r²SCAN+rVV10 predicts that strontium lanthanum bismuth telluride (SrLaBiTe) (P4/mmm, No. 123) has an average volume per atom of 36.6 Å^3/atom.

rev-vdW-DF2 gives Ca$_{2}$Ti$_{2}$O$_{5}$Cl$_{2}$ (I4/mmm, No. 139) an average volume per atom of 15.4 Å^3/atom.

r²SCAN+rVV10 predicts that cesium copper arsenide (CsCu$_{4}$As$_{2}$) (P6$_{3}$/mmc, No. 194) has an average volume per atom of 19.1 Å^3/atom.

r²SCAN+rVV10 predicts that Ba2Ca(O2)3 (C2/c) has an average volume per atom of 15.0 Å^3/atom.

r²SCAN+rVV10 gives thorium aluminum carbide (ThAl$_{4}$C$_{4}$) (I4/m, No. 87) an average volume per atom of 12.5 Å^3/atom.

r2SCAN gives intermetallic LaNi$_{4}$Cd (F$\bar{4}$3m, No. 216) an average volume per atom of 15.1 Å^3/atom.

r2SCAN gives AlSi$_{38}$BC$_{38}$N$_{2}$ (Pm, No. 6) an average volume per atom of 10.2 Å^3/atom.

r2SCAN predicts that intermetallic Li$_{4}$BaNi (P4/nbm, No. 125) has an average volume per atom of 24.3 Å^3/atom.

r2SCAN predicts that intermetallic YAuPb (F$\bar{4}$3m, No. 216) has an average volume per atom of 26.2 Å^3/atom. In the lab, YAuPb (F-43m) shows a volume of 25.39 Å³/atom (diffraction).

r²SCAN+rVV10 predicts that SrPd3S4 (Pm-3n) has an average volume per atom of 18.9 Å^3/atom.

r²SCAN+rVV10 gives RhSbF$_{8}$ (C2/m, No. 12) an average volume per atom of 15.0 Å^3/atom.

r2SCAN predicts that zinc sulfide (ZnS$_{2}$) (P2$_{1}$2$_{1}$2$_{1}$, No. 19) has an average volume per atom of 21.9 Å^3/atom.